DFT-LDA run on NbW2MoS8 (P3m1), under 4 GPa pressure (remark: doubtful) finished: mean density of states in a window of roughly ±0.4 eV centred on EF = 0.188 states/eV per atom
r2SCAN meta-GGA run on Ti2NbVO8 (Pmmm) finished: mean density of states in a window of roughly ±0.4 eV centred on EF = 0.325 states/eV per atom, spin polarization around the Fermi energy = 64.10 %, largest on-site spin moment = 1.139 μ_B
GGA-PBEsol run on RuZrMo4N6 (P3m1), uniaxial [1-100] strain of +2% finished: mean density of states in a window of roughly ±0.4 eV centred on EF = 0.553 states/eV per atom
BLYP run on C14 TiZn2 (P63/mmc) (remark: doubtful) finished: mean density of states in a window of roughly ±0.4 eV centred on EF = 1.156 states/eV per atom
vdW-DF run on Zr3Ni5Si8 (Pmm2), under 2 GPa pressure finished: mean density of states in a window of roughly ±0.4 eV centred on EF = 0.502 states/eV per atom
GGA-PBE run on Nb2CN (Imma) finished: mean density of states in a window of roughly ±0.4 eV centred on EF = 0.364 states/eV per atom
GGA-PBEsol run on Sr3CoIrO6 (R-3c), (0001) plane strained biaxially by +4.5% finished: mean density of states in a window of roughly ±0.4 eV centred on EF = 0.460 states/eV per atom, spin polarization around the Fermi energy = -57.88 %, largest on-site spin moment = 2.596 μ_B, ⟨σ∥⟩ (tension positive) = 9.400 GPa [experiment: unstrained Sr3CoIrO6 (R-3c): ordered moment = 3.6 μB (for Co, 4 K, neutron powder diffraction)]
optB88-vdW run on Tl6Sb5Bi (P-4m2) (remark: doubtful) finished: mean density of states in a window of roughly ±0.4 eV centred on EF = 0.237 states/eV per atom